Ge2LaNi (Cmcm) by DFT (PBEsol) → enthalpy of formation -0.83 eV/atom
Mn2CoAl (F-43m) by r2SCAN meta-GGA → atomic volume 12.9 Å³/atom
AgLa4MgPb2 (P4/mmm), 3 + 3 superlattice by OFR2 → density of states within about 0.4 eV of the Fermi energy 0.885 states/eV per atom
AgAlSe2 (Pmn21) by PET-OMat-S (machine-learned potential) → atomic volume 25.7 Å³/atom; vs experimental value: AgAlSe2 (I-42d): volume = 23.83 Å³/atom (diffraction)
Y2ScGaC (P4/mmm) by DFT (PBEsol) → theoretical band gap 0.00 eV
ordered YSn0.5Ge0.5 (Amm2), 1 + 1 superlattice by HISS → density of states within about 0.4 eV of the Fermi energy 0.399 states/eV per atom
Co4Rh (C2/m) by PET-OMat-S (machine-learned potential) → atomic volume 11.7 Å³/atom
SbSn (Pmma), 1 + 1 superlattice by r2SCAN meta-GGA → atomic volume 28.4 Å³/atom; vs experimental value: SbSn (Fm-3m): volume = 28.79 Å³/atom (diffraction)
Ga2Mg2S5, ultrathin sheet, two layers, parallel, S over S by DFT-LDA → ionization potential 5.62 eV
Co3Ni3Pt2 (Pmmn), 2 + 2 superlattice by DFT-LDA → enthalpy of formation -0.05 eV/atom
AsInNa (C2/m) by SevenNet-0 (machine-learned potential) → enthalpy of formation -0.37 eV/atom
S2SeSnTeZr (Pm), 2 + 2 superlattice by DFT-LDA → theoretical band gap 0.00 eV